| Crystal | Space group | System | experiment | Method | Remark | Calculated bandgap [eV] |
|---|---|---|---|---|---|---|
| PtAu4 | Immm, orthorhombic | - | - | hybrid DFT (HSE06) | - | 0.00 |
| ZrNb2WC4 | R3m, rhombohedral | - | - | r2SCAN+rVV10 | - | 0.00 |
| AgHg2InSe2S2 | Pc, monoclinic | - | - | hybrid DFT (HSE06) | - | 0.67 |
| Mg2SnGeS6 | R3 | - | - | rev-vdW-DF2 | - | 0.94 |
| Cs2KMoBrCl5 | I4mm | - | - | DD-r2SCANH | - | 5.76 |
| FeRh4ZnCd2 | P4/mmm | on the lattice of FeRh4ZnIn2 | - | DFT (r2SCAN) | - | 0.00 |
| W2VSnS8 | Imm2 | -2.25% biaxial strain in the (010) plane | - | HSE06+D3(BJ) | - | 0.00 |
| Li6UO6 | R-3m, rhombohedral | +1% (0001) biaxial strain | - | DSH | - | 6.49 |
| PbCd3S3Se | R3m, rhombohedral | - | - | hybrid DFT (HSE06) | - | 1.84 |
| Ge2Zn2STe3 | P4/mmm, tetragonal | - | - | hybrid DFT (HSE06) | - | 0.00 |
| Sn3Pb3Se5Te | P4mm, tetragonal | - | - | SCAN | doubtful: the cells may differ in a second way, such as a distortion that only some of them made, so their differences needn't come from the stated change | 0.46 |
| FePdCu2 | I-4m2, tetragonal | - | - | DFT (LDA) | - | 0.00 |
| β-MnO2 | - | +0.75% (001) biaxial strain | unstrained MnO2 (P42/mnm): band gap = 0.26 eV (powder) | HISS | - | 2.44 |
| Ru4RhNi | P3m1, trigonal | at 5 GPa | - | hybrid DFT (HSE06) | - | 0.00 |
| Sc2GaAlN4 | I-4, tetragonal | -3% uniaxial strain parallel to [110] | - | DSH | - | 4.60 |
| RbMgIrCl6 | P312 | - | - | DFT-PBEsol | - | 2.20 |
| Sn3ZnS4 | Pm-3m | - | - | DFT-PBEsol | - | 0.00 |
| CaLaGaSi | Amm2, orthorhombic | - | - | hybrid DFT (HSE06) | - | 0.00 |
| WVSTe3 | P3m1, trigonal | - | - | r2SCAN+rVV10 | - | 0.00 |
| W | - | -2.25% uniaxial strain parallel to [111] | unstrained W (Im-3m): band gap = 0 eV (a metal, no gap) | DFT (r2SCAN) | - | 0.00 |
| C8H26Al2N4 | P-1 | - | - | HSE06+D3 | - | 5.00 |
| ordered Ge0.5Si0.5O2 | Cmmm, orthorhombic | - | - | hybrid DFT (HSE06) | - | 5.38 |
| ordered Sn0.5Ge0.5O2 | I-4, tetragonal | - | - | optB88-vdW | - | 3.03 |
| InGa3P2Sb2 | Cmm2, orthorhombic | Cmm2 atomic arrangement | - | DFT (r2SCAN) | - | 0.19 |